First-principles data

Compound  Symmetry  Method  Result  measured
BiCsMg  #62  DFT-HSE06  computed E_g (direct) 0.62 eV  -
F4S3Zn5  #115  DFT-HSE06  computed E_g (direct) 4.12 eV  -
Al4N5Sc  #160  DFT-HSE06  computed E_g (direct) 4.75 eV  Al0.8Sc0.2N (alloy, P63mc): band gap = 5.0 eV (film, absorption edge from spectroscopic ellipsometry)
B2HfO6Zn  #148  r2SCANh  computed E_g (direct) 6.31 eV; density ρ 6.14 g/cm3; decomposition energy (negative if stable) 39 meV per atom  -
calcite-type ytterbium borate  -  DFT-HSE06  computed E_g (direct) 4.59 eV  -
Ag4As4Ca3S12Zn  #146  DFT-HSE06  computed E_g (direct) 3.15 eV  -
TaPO5  P-4m2  DFT-HSE06  computed E_g (direct) 3.58 eV  -
BeCu2Se4Si  #82  DFT-HSE06  computed E_g (direct) 2.44 eV; density ρ 5.02 g/cm3; decomposition energy (negative if stable) -15 meV per atom  -
beta-gallium selenide  #194  DFT-HSE06  computed E_g (direct) 1.88 eV  smallest direct gap = 1.97 eV (powder, diffuse reflectance)
TlBH4  F-43m  DFT-HSE06  computed E_g (direct) 4.83 eV  -
Na2CuP  Cmcm  DFT-HSE06  computed E_g (direct) 1.49 eV  -
barium orthotellurate  #2  DFT-HSE06  computed E_g (direct) 5.22 eV; bandgap calculated with spin–orbit coupling (SOC) 5.20 eV; density ρ 6.38 g/cm3; decomposition energy (negative if stable) -133 meV per atom  -
Cu2O9Ti4  #12  r2SCAN+U  computed E_g (direct) 1.55 eV  -
BiGdO3  #11  DFT-HSE06  computed E_g (direct) 3.34 eV  BiGdO3 (fluorite-type cubic, Fm-3m): band gap = 2.25 eV (powder, UV-Vis diffuse reflectance)
Pb2UO5  Pbcn  HSE06+D3  computed E_g (direct) 3.10 eV; density ρ 8.74 g/cm3  -
Cu2Se3Si  #9  r2SCANh  computed E_g (direct) 1.38 eV; bandgap calculated with spin–orbit coupling (SOC) 1.36 eV; density ρ 5.25 g/cm3; decomposition energy (negative if stable) -1 meV per atom  density = 5.15 g/cm³ (β, monoclinic)
ScNb3O6  P6322  DFT-r2SCAN  computed E_g (direct) 1.36 eV  -
F2Mg3N2O2Se6Y6  #2  DFT-HSE06  computed E_g (direct) 3.52 eV  -
Hf4LiO39ScZr15  #1  DFT-HSE06  computed E_g (direct) 2.21 eV  -
BaCaFNOSr  #62  DFT-HSE06  computed E_g (direct) 2.74 eV; bandgap calculated with spin–orbit coupling (SOC) 2.70 eV; density ρ 4.80 g/cm3; decomposition energy (negative if stable) 69 meV per atom  -
aluminum fluoride  #191  DFT-HSE06  computed E_g (direct) 10.52 eV  AlF3 (R-3c): band gap = 11.0 eV (approximate value)
O33Se8Zn8  #1  DFT-HSE06  computed E_g (direct) 3.98 eV; bandgap calculated with spin–orbit coupling (SOC) 3.98 eV; density ρ 3.24 g/cm3; decomposition energy (negative if stable) 43 meV per atom  -
N3ScW  #15  MS2  computed E_g (direct) 2.17 eV  -
Mg4ZnO5  C2/c  DFT-HSE06  computed E_g (direct) 5.11 eV; density ρ 4.30 g/cm3; decomposition energy (negative if stable) 23 meV per atom  -
BNaO4Si  #1  DFT-HSE06  computed E_g (direct) 7.57 eV  -
AgGa5Se8  #81  DFT-HSE06  computed E_g (direct) 1.51 eV; bandgap calculated with spin–orbit coupling (SOC) 1.41 eV  -
CaMgS2  Pmmn  DFT-HSE06  computed E_g (direct) 3.84 eV  -
CdCu2GeS3Se  #8  DFT-HSE06  computed E_g (direct) 1.41 eV  -
CsCuO3Sn  #63  DFT-HSE06  computed E_g (direct) 2.24 eV; bandgap calculated with spin–orbit coupling (SOC) 1.82 eV  -
NaLaSiO4  Pnma  DFT-HSE06  computed E_g (direct) 6.07 eV; bandgap calculated with spin–orbit coupling (SOC) 6.07 eV  -
Na2O11Si5  #36  DFT-HSE06  computed E_g (direct) 6.78 eV  -
BC2N  #8  DFT-HSE06  computed E_g (direct) 1.97 eV  -